{"compound": "BaCaBiSbO6", "space_group": "No. 146", "method": "DD-r²SCANH", "calculated energy gap [eV]": 4.10}
{"compound": "LaYCuZn", "space_group": "No. 216", "method": "r²SCAN", "V/N [Å3/atom]": 23.7}
{"compound": "Ba2RuZnO6", "space_group": "Fm-3m", "system": "-1% uniaxial strain along [111]", "method": "PBEsol+SOC", "remark": "not the ground state", "calculated energy gap [eV]": 0.00}
{"compound": "TaWMo2N4", "space_group": "No. 25", "method": "PET-MAD-S 1.6 (machine-learned potential)", "V/N [Å3/atom]": 10.3}
{"compound": "InS", "space_group": "No. 58", "method": "PBE0-1/3", "remark": "doubtful: the result may owe much to the strain of another method's geometry", "calculated direct band gap [eV]": 3.784, "lab value": "smallest direct gap 2.58 eV (orthorhombic, single crystal, 10 K, optical absorption)"}
{"compound": "YScIn2N4", "space_group": "No. 123", "system": "ε_biax = +3.6% in the (001) plane, all other strains zero", "method": "PET-OMAD-S (machine-learned potential)", "remark": "without LO-TO splitting", "highest phonon wavenumber at q = 0 (without LO–TO splitting) [1/cm]": 493}
{"compound": "TiV5", "space_group": "No. 12", "method": "OFR2", "V/N [Å3/atom]": 13.7}
{"compound": "AuInSn2", "space_group": "No. 99", "method": "PET-OMAD-S (machine-learned potential)", "remark": "without LO-TO splitting", "highest phonon wavenumber at q = 0 (without LO–TO splitting) [1/cm]": 112}
{"compound": "HfAuAl", "space_group": "F-43m", "system": "-0.5% biaxial strain in the (001) plane", "method": "r²SCAN", "volumetric mass density [g/cm3]": 11.07, "⟨dNN⟩ [Å]": 2.696, "shortest Al–neighbor distance in the first coordination shell [Å]": 2.696, "longest Al–neighbour distance in the first coordination sphere [Å]": 2.696, "strain component in the direction normal to (001) [%]": 0.498}
{"compound": "BiAsTe2S", "space_group": "No. 10", "system": "using the BiSbTe2S cell parameters", "method": "HSE06+D3(BJ)", "calculated energy gap [eV]": 0.41}
{"compound": "K2HfF4BrCl", "space_group": "No. 8", "method": "r²SCAN", "volumetric mass density [g/cm3]": 3.826, "⟨dNN⟩ [Å]": 2.278, "unit-cell parameter b [Å]": 6.068, "c-axis lattice parameter [Å]": 5.130, "β angle of the conventional unit cell [°]": 93.45, "mean nearest-neighbor distance dNN(Cl) [Å]": 2.487}
{"compound": "Ti3Co2Cu", "space_group": "No. 164", "method": "r²SCAN+rVV10", "density of states within about 0.2 eV of the Fermi energy [states/eV per atom]": 0.591, "degree of spin polarisation around EF [%]": 34.75, "highest spin magnetic moment among all atomic sites [μB]": 1.470}
{"compound": "Zr2CN4", "space_group": "No. 164", "method": "LDA", "V/N [Å3/atom]": 12.1}
{"compound": "MgGeN2", "space_group": "No. 156", "system": "-3% [0001] uniaxial strain, lateral dimensions fixed", "method": "HSE", "calculated direct band gap [eV]": 1.573, "lab value": "MgGeN2 (Pna21): band gap 4.28 eV (film, optical transmittance)"}
{"compound": "Ca2AsF", "space_group": "No. 59", "method": "GGA-PBEsol", "hole effective mass (harmonic mean over directions) [m_e]": 0.303, "Voigt–Reuss–Hill shear modulus [GPa]": 31.22, "aggregate Young's modulus Y (VRH) [GPa]": 78.67, "highest zone-center phonon frequency of the computed cell [1/cm]": 320.9, "Hill-averaged Poisson ratio": 0.260, "longitudinal wave velocity of the polycrystalline aggregate [km/s]": 5.388}
{"compound": "ordered Ca0.25Sr0.75S", "space_group": "No. 123", "system": "+1.5% equibiaxial strain in (100)", "method": "r²SCAN", "c-axis lattice parameter [Å]": 12.09, "volumetric mass density [g/cm3]": 3.303, "⟨dNN⟩ [Å]": 2.966, "shortest Sr–neighbor distance in the first coordination shell [Å]": 2.972, "longest Sr–neighbour distance in the first coordination sphere [Å]": 3.106, "strain component in the direction normal to (100) [%]": -0.900}